Calculations on chalcopyrite lithium gallium telluride in #122 (gap: HSE06, wavelength: 248, period: 100, width: 30, height: 120) with Meep, on r2SCAN+rVV10 with the gap of HSE06 yield an extinction ratio of the wire grid at 248 nm of 41.7 dB and a wire-grid transmission for the passed polarisation at 248 nm of 48 %. With Boltzmann equation in r2SCAN, we obtain for hexagonal delafossite copper scandium oxide (temperature: 300) a mean fractional phonon linewidth at T = 300 K from r²SCAN Boltzmann transport calculations of 1.40 % and a wave-like tunneling fraction of the lattice thermal conductivity at 300 K from the Boltzmann transport equation with r2SCAN of 0.90 %. Calculations on ordered Hg$_{0.5}$Zn$_{0.5}$SiAs$_{2}$ in #82 (gap: own, wavelength: 1064, thickness: 500) with r²SCAN yield a computed absorption onset offset E$_{onset}$ − E$_{g}$ of 0.09 eV, a computed Kane parameter E$_{p}$ for the transition across the lowest direct bandgap of 4.76 eV, a real refractive index (1064 nm) of 3.61 and a birefringence Δn at 1064 nm of 0.012. With HSE, we obtain for AuCuTl$_{2}$Ge$_{2}$Te$_{6}$ in #15 a computed minimum direct band gap of 0.76 eV. Calculations on Ca2SnGeTe4 in Cmmm (start: r²SCAN, carriers: holes) with G₀W₀@r2SCAN yield a minimum directional hole effective mass (G₀W₀) of 0.05 m₀, a maximum directional hole effective mass (G₀W₀) of 0.11 m₀, an assured valence-band density of states effective mass in the G0W0 approximation of 0.08 m₀, a G₀W₀ valence-band complexity factor of 1.3 and an assured hole complexity factor (G0W0) of 1.1. Calculations on Ru$_{2}$NbTi in #225 with anisotropic Eliashberg theory in PBEsol yield a superconducting transition temperature from anisotropic Eliashberg theory of 18.5 K. With r²SCAN, we obtain for the (21-30) surface of Co4MnY in P63mc, No. 186 a surface energy of 1.84 J m-2. With r²SCAN, we obtain for LuSr$_{2}$NaSi$_{2}$O$_{8}$ in #14 a formation energy per atom of -3.25 eV per atom. With Boltzmann equation in PET-MAD, on a structure that the potential relaxed and DFT didn't, we obtain for Cu$_{2}$GeO$_{4}$ in #141 (temperature: 300) a κ$_{C}$/(κ$_{P}$ + κ$_{C}$) at 300 K (phonon BTE, ML potential) of 3.63 %, a four-phonon scattering fraction for heat-carrying phonons at 300 K (BTE, MLIP) of 7.8 %, a phonon MFP at 50% of cumulative κ$_{L}$ at 300 K from the Boltzmann transport equation with an MLIP of 43.7 nm, a lattice contribution to the a-axis thermal conductivity at 300 K (MLFF + BTE) of 18.42 W/m·K, a b-axis lattice thermal conductivity at 300 K (machine-learned interatomic potential, phonon BTE) of 18.42 W/m·K and a MLIP-based BTE lattice thermal conductivity along c at 300 K of 4.38 W/m·K. With G₀W₀@HSE06, we obtain for germanium monosulfide (GeS) in #63 (start: HSE06) a minimum direct G0W0 band gap (HSE06 starting point) of 1.13 eV and an E$_{g}$^dir − E$_{g}$ (HSE06+G0W0) of 0.12 eV. Measurements on GeS (Pnma) find a smallest direct gap of 1.7 eV (single crystal, 20 K, photoreflectance). Calculations on MnCeO$_{3}$ perovskite(021) in #62 with r²SCAN yield a workfunction of 3.74 eV. Calculations on Bi$_{2}$Sn$_{2}$Pt$_{2}$Ir$_{3}$Hf$_{4}$ScTe in #44 with Meep, on r2SCAN with the gap of HSE06 yield an extinction ratio of the wire grid at 365 nm of 65.4 dB and a wire-grid transmission for the passed polarisation at 365 nm of 58 %.